compound, symmetry, system, functional, remark, result, measured
monoclinic CsAgAlF6, "C2, no. 5", -, GGA-PBEsol, without LO-TO splitting, highest phonon wavenumber at q = 0 (without LO–TO splitting) 601 cm⁻¹, -
tetragonal Ba2RuRhGe2, "P-4m2, no. 115", -, AM05+SOC, doubtful: it includes the strain energy of another functional's geometry, E_f -0.56 eV/atom, -
SnCdSeTe, Pmn21, on the lattice of SnGeSeTe, rVV10, -, softest optical mode frequency at q = 0 (negative if unstable) 20.76 cm⁻¹, -
orthorhombic ZrTiGe2O8, "Immm, no. 71", -, evGW0@r²SCAN, -, computed E_g^dir 3.512 eV, -
SrYSi4, I-4m2, on the lattice of SrYAl4, optB88-vdW, -, DOS near E_F (about ±0.2 eV) 0.438 states/eV per atom, -
orthorhombic Y2ZrScP2, "Immm, no. 71", -1.6% biaxial strain in the (001) plane, PET-OMAD-S (machine-learned potential), without LO-TO splitting, highest phonon wavenumber at q = 0 (without LO–TO splitting) 280 cm⁻¹, -
rhombohedral HgCd3STe3, "R3m, no. 160", -, LDA, -, average volume per atom 30.9 Å3/atom, -
rhombohedral ScGaCO, "R-3m, no. 166", -, GGA-PBEsol, -, average volume per atom 11.8 Å3/atom, -
tetragonal HfCr5Ga2, "P-4m2, no. 115", -, LDA, -, DOS near E_F (about ±0.2 eV) 0.880 states/eV per atom, -
monoclinic Sr2SnI6, "C2/m, no. 12", -, LDA, without LO-TO splitting, highest phonon wavenumber at q = 0 (without LO–TO splitting) 153 cm⁻¹, -
CsKLi2ZrSe4, P2, -, r²SCAN, -, mean Cs–neighbor distance (16 nearest neighbors) 4.027 Å; mean K–neighbor distance (16 nearest neighbors) 3.990 Å, -
SnNbAsO6, P312, -, HSE, -, computed E_g^dir 2.623 eV; hole effective mass (harmonic mean over directions) 1.515 m0, -
tetragonal Mg2TaCu, "I4/mmm, no. 139", -, GGA-PBEsol, -, DOS near E_F (about ±0.2 eV) 0.564 states/eV per atom; isotropic shear modulus μ (Hill approximation) 52.65 GPa; Hill Young's modulus E_H 132.7 GPa; C11 150.6 GPa; C12 55.07 GPa; C13 73.28 GPa, -
tetragonal Ti2Au, "I4/mmm, no. 139", -, PET-OMat-S (machine-learned potential), -, C44 80.72 GPa; ν (Hill average) 0.324; longitudinal wave velocity of the polycrystalline aggregate 4.561 km/s; polycrystalline transverse sound velocity 2.326 km/s; elastic Debye temperature θ_D 300.5 K, -
hexagonal LaZrB4, "P6/mmm, no. 191", -, mBEEF, -, computed bandgap energy 0.00 eV, -
trigonal AlBP2, "P3m1, no. 156", +1.5% uniaxial strain along [1-100], r²SCAN, -, unit cell dimension a 3.545 Å; unit-cell edge length c 5.978 Å; calculated density 2.569 g/cm^3; mean nearest-neighbour distance 2.089 Å; shortest Al–neighbor distance in the first coordination shell 2.265 Å; longest Al bond length in the first coordination shell 2.374 Å, -
monoclinic SrAl4S7, "C2/c, no. 15", -1% uniaxial strain along [010], GGA-PBEsol, -, energy difference ΔE with respect to the unstrained lattice 0.392 meV atom⁻¹; uniaxial stress σ (positive in tension) -0.530 GPa, -
Y4AsBi3, Cmmm, -, r²SCAN, -, E_f -1.28 eV/atom, -
trigonal Zr2SnS2Se4, "P3m1, no. 156", +2.4% uniaxial strain along [11-20], MACE-MPA-0+D3(BJ) (machine-learned potential), -, softest optical mode frequency at q = 0 (negative if unstable) 15.91 cm⁻¹, -
orthorhombic VWS4, "Amm2, no. 38", -, r²SCAN+D3(BJ), -, magnetic moment per atom 0.16 μB/atom, -
orthorhombic Li2CaCl2Br2, "Cmmm, no. 65", -, PBE0, -, average volume per atom 24.2 Å3/atom, -
V3S2Se4, P-3m1, -, r²SCAN, doubtful: it includes the strain energy of another functional's geometry, E_f -0.90 eV/atom, -
monoclinic K2Te5, "C2/m, no. 12", -, GGA-PBEsol, without LO-TO splitting, highest phonon wavenumber at q = 0 (without LO–TO splitting) 143 cm⁻¹, -
tetragonal Ti2Ga, "I4/mmm, no. 139", -, N12, -, average volume per atom 15.8 Å3/atom, Ti2Ga (P63/mmc): volume = 16.15 Å³/atom (diffraction)
tetragonal FeRuSi2, "P4/mmm, no. 123", -, HSE12, -, DOS near E_F (about ±0.4 eV) 0.084 states/eV per atom, -
CaLaRh2, Fm-3m, -, HSE12s+SOC, -, average volume per atom 21.3 Å3/atom, -
orthorhombic Ta2NbW5, "Pmm2, no. 25", -, GGA-PBEsol, -, elastic Debye temperature θ_D 304.7 K, -
CdZn2Te3, Cc, +1.5% biaxial strain in the (001) plane, GGA-PBEsol, -, energy difference ΔE with respect to the unstrained lattice 3.790 meV atom⁻¹; mean in-plane stress σ_∥ (positive = tensile) 1.332 GPa, -
PtFe3, R-3m, -, PET-OMat-S (machine-learned potential), -, E_f 0.02 eV/atom, -
triclinic ordered La2Se2.5S0.5, "P-1, no. 2", -, TPSSh, -, computed bandgap energy 2.21 eV, -
tetragonal ordered W0.5Mo0.5Pt, "P4/mmm, no. 123", -, HSE, doubtful: it includes the strain energy of another functional's geometry, E_f -0.24 eV/atom, -
Y2RuSi, P4/mmm, -, HSE, -, DOS near E_F (about ±0.2 eV) 0.336 states/eV per atom; Fermi velocity averaged over the Fermi surface 6.521 10⁵ m/s; isotropic shear modulus μ (Hill approximation) 46.54 GPa; Hill Young's modulus E_H 120.6 GPa; C11 161.2 GPa; C12 78.92 GPa, -